Calculated properties

| Formula | Space group | Case | Theory | Remark | Result | experiment |
|---|---|---|---|---|---|---|
| WVS4 | P-6m2 | P substituting for S (next to 3 W), 1 in 16 | AM05 | - | mean density of states in a window of roughly ±0.4 eV centred on E_F 0.454 states/eV per atom; spin polarization P close to the Fermi level -11.88 %; net spin magnetisation per cell 2.232 μ_B; max. atomic spin moment m_s 0.577 μ_B | - |
| barium tantalum titanium oxide (Ba₃TaTi₂O₉) | P2/m | point defect Bi_{Ti}, substitution level 1/4 | DFT (r2SCAN) | doubtful | mean density of states in a window of roughly ±0.4 eV centred on E_F 0.154 states/eV per atom | - |
| ordered NbSe₀.₂₅S₀.₂₅Te₁.₅ | - | two-dimensional structure | DFT (r2SCAN) | doubtful | WF 5.22 eV | - |
| manganese telluride (MnTe₂) | Fd3̄m | (001) facet, 8.2 Å thick film | DFT (PBE) | - | specific surface energy 0.31 J m⁻² | - |
| bulk Janus 3R-MoSSe | - | two-dimensional structure, number of layers: 1 | PBE+D3(BJ) | doubtful | CBM depth below vacuum 3.56 eV | - |
| macedonite (PbTiO₃) | - | point defect In_{Ti}, substitution level 1/6 | DFT (PBEsol) | - | substitution energy E_sub 6.30 eV | - |
| C2 Hf2 N3 Ti3 | R3m | neutral point defect V_{Ti} (site 3 of 3), 40-atom simulation cell | LAK | - | mean density of states in a window of roughly ±0.4 eV centred on E_F 0.291 states/eV per atom | - |
| Ge1 Pd1 Pt1 Si1(100) | Pmn2₁ | 7.2 Å thick film | DFT (LDA) | - | WF 4.93 eV | - |
| ordered Hf₀.₅Ti₀.₅O₂ | P2₁ | - | DFT (PBE) | - | shortest interatomic distance 1.873 Å | - |
| C1 Ge3(112̄0) | P3m1 | 3.6 Å thick film | DFT (PBEsol) | - | specific surface energy 0.49 J m⁻² | - |
| Hf2 N2 O1(100) | C2/m | 4.4 Å thick film | PBE0+D3(BJ) | - | CBM depth below vacuum 2.55 eV | - |
| ordered PtS₀.₇₅Se₁.₂₅ | P3m1 | - | vdW-DF-C09 | doubtful | mean density of states in a window of roughly ±0.4 eV centred on E_F 0.200 states/eV per atom | - |
| vacancy-ordered double perovskite Rb2SnBr6 | Fm-3m | (111) surface, 6.1 Å film | DFT (r2SCAN) | - | average nearest-neighbor distance 2.834 Å; z_max − z_min of the slab's atomic positions 3.034 Å; shortest interatomic distance 2.628 Å | - |
| MnRh | - | (110) film, about 8 Å thick, with Fe for the outermost Mn | DFT (PBEsol) | - | WF 4.91 eV | - |
| Hf1 S1 Se1 | P3m1 | point defect Sb_{S} (site 3 of 3), substitution level 1/12 | DFT (PBE) | doubtful: it includes the strain energy of another functional's geometry | substitution energy E_sub 3.11 eV | - |
| intermetallic PtSn₄(001) | Ccce | 9.6 Å thick film | DFT (PBE) | - | calculated band gap 0.00 eV | bulk PtSn4 (orthorhombic PtSn4 type, Ccce): band gap 0 eV (metallic, no gap) |